First-principles data

## Cd<sub>2</sub>TeSe (Cm, No. 8), -3% uniaxial strain along [010]
DFT-r2SCAN results
computed band gap: 0.79 eV

## SrGeTi<sub>2</sub>O<sub>6</sub> (P4mm, No. 99)
DFT-PBEsol results
computed band gap: 1.18 eV

## AlY<sub>3</sub>N<sub>4</sub> (R-3m, No. 166)
LAK results
computed band gap: 0.94 eV

## Sc2TaBiN4 (P-6m2), +1.5% uniaxial strain along [1-100]
DFT-PBE results
computed band gap: 0.00 eV

## HfNbV$_{2}$O$_{8}$ (P2, #3), spins ferromagnetic
DFT-PBE results
computed band gap: 0.00 eV

## AlSc<sub>2</sub>Ga<sub>3</sub>PN<sub>5</sub> (P3, No. 143)
DFT-HSE06 results
computed band gap: 3.45 eV

## half-Heusler MnNiSb, at 20 GPa
DFT-PBEsol results
computed band gap: 0.00 eV
observed: MnNiSb (C1_b half-Heusler, F-43m) at ambient pressure: band gap = 0 eV (metallic, no gap)

## SnCdMgGeO<sub>6</sub> (R3, No. 146), -1% uniaxial strain along [1-100]
HSE06@PBE results
computed band gap: 3.21 eV

## PbSnI4 (R-3m)
LDA (VWN) results
computed band gap: 1.78 eV

## Ga<sub>3</sub>P<sub>2</sub>As (Cm, No. 8)
DFT-PBEsol results
computed band gap: 1.01 eV

## Ge<sub>2</sub>SbGaTe<sub>5</sub> (P3m1, No. 156)
HSEsol results
computed band gap: 0.00 eV

## Pd<sub>2</sub>CoRuSi<sub>8</sub> (P4mm, No. 99), +1.5% biaxial strain in the (001) plane
DFT-PBEsol results
computed band gap: 0.00 eV

## Ge3Si5 (Pmm2)
PBE0 results
computed band gap: 1.70 eV

## Sc2InN3 (Immm)
DFT-PBE results
computed band gap: 1.14 eV

## TaNb2N3 (Amm2), +4.5% uniaxial strain along [010]
DFT-PBE results
computed band gap: 0.00 eV

## Li3N (P6/mmm), +3% biaxial strain in the (10-10) plane
DFT-r2SCAN results
computed band gap: 1.24 eV
observed: unstrained Li3N (P6/mmm): band gap = 2.2 eV (300 K)

## InAu<sub>4</sub>P (F-43m, No. 216), on the lattice of Au4InAs
DFT-PBE results
computed band gap: 0.00 eV

## Sn<sub>3</sub>CaSe<sub>2</sub>S<sub>2</sub> (P4/mmm, No. 123), +2% biaxial strain in the (001) plane
DFT-r2SCAN results
computed band gap: 0.00 eV

## NbC (P-6m2, No. 187), on the lattice of WC
DFT-PBEsol results
computed band gap: 0.00 eV
observed: unstrained NbC (phase not stated): band gap = 0 eV (a metal, no gap)

## TiNbSnSrO<sub>6</sub> (F-43m, No. 216), +1.5% biaxial strain in the (001) plane
DFT-PBE results
computed band gap: 0.00 eV

## Ni<sub>2</sub>LuB<sub>2</sub>C (I4/mmm, No. 139), +1.5% uniaxial strain along [110]
rev-vdW-DF2 results
computed band gap: 0.00 eV
observed: unstrained Ni2LuB2C (I4/mmm): band gap = 0 eV (a metal, no gap)

## cubic antiperovskite ZnFe<sub>3</sub>C, +1.6% biaxial strain in the (001) plane, other dimensions held
DFT-PBEsol results
computed band gap: 0.00 eV

## KSbP<sub>2</sub>O<sub>8</sub> (R-3, No. 148)
DFT-PBE results
computed band gap: 2.95 eV

## Al<sub>2</sub>PAs (R3m, No. 160), +1% uniaxial strain along [0001], other dimensions held
DFT (LDA) results
computed band gap: 1.22 eV

## RuTiSr<sub>2</sub>O<sub>6</sub> (P4/mmm, No. 123), at 2 GPa
SCAN results
computed band gap: 0.00 eV

## PdBrCl (Cc, No. 9), +2% uniaxial strain along [100], other dimensions held
rev-vdW-DF2 results
computed band gap: 0.60 eV

## Tl<sub>3</sub>AsSe<sub>2</sub>S (Cm, No. 8), +2.25% biaxial strain in the (001) plane
DFT (LDA) results
computed band gap: 0.23 eV

## Na3As-type Li<sub>3</sub>P
GW (G0W0@PBE) results
computed band gap: 1.51 eV

## BaTe (Fm-3m, No. 225), on the lattice of EuTe
HSEsol results
computed band gap: 1.53 eV

## InGa2AlP4 (Cm)
DFT-PBE results
computed band gap: 1.01 eV

## Al<sub>3</sub>Ga<sub>4</sub>PAs<sub>6</sub> (R3m, No. 160), at 1.5 GPa
SCAN results
computed band gap: 1.18 eV

## NbTaO<sub>5</sub> (C2/m, No. 12), C2/m order with 0% unlike pairs
HSE06@PBE results
computed band gap: 4.71 eV